Simulation summary

Sc₂Pt₂Ga₃Al [Cm] by DFT-PBEsol => formation energy -0.9 eV/atom
HfZr₃Ti₄Al₆ [Imm2] by TM (remark: doubtful: it includes the strain energy of another functional's geometry) => formation energy -0.4 eV/atom
Sn₃P₂Se₆ [P3̄] by PET-OMAD-S (machine-learned potential) => formation energy -0.2 eV/atom
La₂AgCu [Pmn2₁] by r2SCAN+SOC (remark: doubtful: it includes the strain energy of another functional's geometry) => formation energy -0.2 eV/atom
MgCdHg8S8Se2 [C2] by optPBE-vdW => formation energy -0.3 eV/atom
TaMo3Se8 [Pm] by vdW-DF3-opt1 (remark: doubtful: it includes the strain energy of another functional's geometry) => formation energy -0.7 eV/atom
Ba₂CrO₃F [P4/nmm] by DFT (r2SCAN) => formation energy -3.0 eV/atom
Ba₃SrTaNbO₉ [P3m1] by DFT (r2SCAN) => formation energy -3.3 eV/atom
Ni₆ZnGa₈ [R3̄] by DFT-PBEsol => formation energy -0.4 eV/atom
ordered CdS₀.₇₅Se₀.₂₅ [Pmn2₁] by vdW-DF2 (remark: doubtful: it includes the strain energy of another functional's geometry) => formation energy -0.7 eV/atom
NaCu4S4 [P-3m1] by DFT-PBEsol => formation energy -0.4 eV/atom
Ni₂CuAl [R3̄m] by AM05 (remark: doubtful: it includes the strain energy of another functional's geometry) => formation energy -0.1 eV/atom; vs experiment: Ni2CuAl (alloy, Pm-3m): formation enthalpy = -155.6 kJ/mol (high-temperature direct reaction calorimetry)